Computed values

| Formula | Symmetry | System | Method | Remark | Result | experimental value |
|---|---|---|---|---|---|---|
| monoclinic HZO (HfZrO4) | P2_1 | - | WC | - | calculated lowest direct band-gap energy E_dir 3.627 eV | - |
| cubic potassium hexahydridoplatinate (K2PtH6) | Fm-3m | neutral potassium vacancy, 36-atom supercell, referenced to the pure elements | AM05 | - | E_f 4.7 eV | - |
| orthorhombic W3MoSe4Te4 | Pmm2 | bismuth on the tellurium site (next to 1 Mo and 2 W), 25% Bi doping | r²SCAN0 | doubtful | total magnetic moment per cell 0.165 μ_B; largest on-site spin moment 0.061 μ_B | - |
| tetragonal PtTl2 | I4/mcm | - | DFT-r2SCAN | - | lattice parameter a 6.944 Å; length of lattice vector c 5.619 Å | a = 6.822, c = 5.565 Å (diffraction) |
| cubic AuBe (001) | P2_13 | d_slab = 7.0 Å | DFT-PBE | - | electron work function 4.3 eV | - |
| Ti2InC MAX phase | - | cadmium on the indium site, sublattice concentration 1/8 | DFT (LDA) | - | mean density of states in a window of roughly ±0.4 eV centred on EF 0.421 states/eV per atom | - |
| rhombohedral KYS2 (11-20) | R-3m | d_slab = 8.1 Å | DFT-PBE | - | EA 2.2 eV | - |
| NaCl-type calcium selenide (001) | - | d_slab = 14.7 Å | DFT-PBEsol | - | EA 2.8 eV | CaSe (Fm-3m): electron affinity 2.32 eV (temperature dependence of conductivity and thermionic emission) |